[HSE06@PBE] zinc-blende aluminium phosphide: computed min. direct gap = 4.145 eV; vs experimental value: smallest direct gap 3.63 eV (zincblende, 4 K, optical)
[GGA-PBEsol] TiSnS4 [I-4]: computed min. direct gap = 1.225 eV
[PBE0@PBE] ordered Ga0.5Al0.5N [R3m]: computed min. direct gap = 4.665 eV
[GW (G0W0 from LDA)] rock-salt lithium chloride, (001)-plane biaxial strain: +1.2%: computed min. direct gap = 9.088 eV; vs experimental value: unstrained LiCl (rock salt, Fm-3m): band gap 9.4 eV (mostly low-temperature values)
[GW (G0W0 from PBE)] ZnO [F-43m], +4.5% biaxial strain in the (111) plane, other dimensions held: computed min. direct gap = 1.417 eV; vs experimental value: unstrained ZnO (zinc blende, F-43m): band gap 3.27 eV
[r²SCAN] ordered AlP0.75As0.25 [P-4m2], in the Ga4P3As lattice: computed min. direct gap = 1.804 eV
[HSE03] naquite (iron monosilicide) (remark: doubtful: the step to a band edge, which was taken from another method's bands, may not hold here): computed min. direct gap = 1.179 eV; vs experimental value: smallest direct gap 0.07 eV (cubic FeSi (B20), single crystal, 7 K, spectroscopic ellipsometry)
[WC] cubic boron nitride: computed min. direct gap = 8.845 eV; vs experimental value: BN (hexagonal (layered), P63/mmc): smallest direct gap 6.42 eV (film, 300 K, photocurrent excitation spectroscopy)